First-principles data

- copper diselenide in Pa-3: r2SCAN density of states within about 0.4 eV of the Fermi level 0.551 states/eV per atom
- tetragonal CsO2 in I4/mmm, +1% biaxial strain in the (001) plane: LDA lowest optical phonon at the zone centre (negative if imaginary) 142.5 cm⁻¹
- ordered In0.5Ga0.5Bi in P3m1: PBE volume 36.8 Å³ per atom
- pyrochlore lutetium titanate in Fd-3m, -1% equibiaxial strain in (001): PBE volume 11.5 Å³ per atom
- CuPbO2, sheet: PBE (remark: doubtful) work function 5.31 eV
- AuH4CoO4 in P-1: HSE06 net magnetic moment 0.20 μB per atom
- tin(IV) sulfide, nanosheet, isotropic in-plane strain of +4%: LDA computed band gap 1.49 eV
- shandite Ni3Pb2S2, +3% equibiaxial strain in (0001): LDA mean in-plane stress, positive in tension 3.768 GPa
- Sr3ZrHf2O9 in P4/mmm, -1.5% equibiaxial strain in (110): PBEsol energy relative to the unstrained cell 6.887 meV/atom, mean in-plane stress, positive in tension -5.238 GPa
- ordered Zr0.5Ti0.5O2 in Pmmm: HSE06 computed smallest direct gap 3.425 eV [experiment: Zr0.5Ti0.5O2 (alloy, Pbcn): band gap 3.65 eV (diffuse reflectance at room temperature)]
- Pb3Sn in C2/m: r2SCAN volume 30.3 Å³ per atom
- KLi2CuO2 in I4mm: PBE+D3 computed smallest direct gap 3.156 eV
- AlBNAs in P3m1: rev-vdW-DF2 density 3.554 g/cm³, mean distance to the nearest neighbour 1.961 Å, lattice constant a 2.971 Å, lattice constant c 15.49 Å, mean distance from the As site to its 3 nearest neighbours 2.339 Å
- InGaAs2 in P-4m2, on the lattice of InGaP2: PBE shear modulus (Hill average) 31.74 GPa, Young's modulus (Hill average) 85.33 GPa, elastic constant C11 139.9 GPa, elastic constant C12 55.61 GPa, elastic constant C13 77.56 GPa
- PtNiSi2 in Pmc21: r2SCAN density of states within about 0.4 eV of the Fermi level 0.243 states/eV per atom
- ordered PbGe0.75Sn0.25 in Pmm2: PBEsol volume 33.7 Å³ per atom
- HfSnSeS3, sheet, -1.6% uniaxial strain in its plane, at right angles to a shortest lattice vector: HSE06 ionization potential 6.96 eV
- K2BiNbO6 in Pmm2: LAK computed band gap 0.00 eV
- CdZn3Se2Te2 in Pm: mBJ (remark: doubtful) hole mass (harmonic mean over directions) 0.569 m_e
- Al2PSb in R3m, +1.2% shear strain between [1-100] and [11-20]: PBE mean distance to the nearest neighbour 2.465 Å, shortest distance from P to its first shell of neighbours 2.387 Å, longest distance from P to its first shell of neighbours 2.496 Å
- TiRuAs in P-62m, P = 2 GPa: PW91 density of states within about 0.2 eV of the Fermi level 0.797 states/eV per atom
- Mo3Co3SnGeSi2 in Pm: LDA (remark: doubtful: it includes the strain energy of another functional's geometry) formation energy -0.15 eV per atom
- Sr2CaGa3Sn3H3 in R3: PBEsol density 5.236 g/cm³, lattice constant a 7.605 Å, lattice constant c 14.88 Å, mean distance from the Sn site to its 3 nearest neighbours 2.651 Å
- KSrCO3F in P-6m2: PBE volume 16.6 Å³ per atom [experiment: volume 16.07 Å³/atom (293 K, diffraction)]
- wurtzite indium(III) antimonide, initially wurtzite: vdW-DF-C09 volume 35.3 Å³ per atom [experiment: InSb (F-43m): volume 33.98 Å³/atom (diffraction)]
- HfTaSi2 in Pmmm: PET-MAD-S 1.6 (machine-learned potential) volume 16.5 Å³ per atom
- Zn6SSe3Te2 in P3m1: HSEsol computed band gap 1.29 eV
- ordered In0.5Sc0.5N in P4/mmm, using the YScN2 cell parameters: rev-vdW-DF2 (remark: doubtful) density of states within about 0.2 eV of the Fermi level 0.012 states/eV per atom
- ZrS2 in P21/c: PBEsol elastic Debye temperature 365.2 K
- zirconium diselenide, nanosheet: LDA ionization potential 5.65 eV
- LaCo4P12 in Im-3: PBE largest spin moment on one atom 0.000 μB
- ordered Ge0.25Si0.75 in Pmm2: PBE computed smallest direct gap 0.632 eV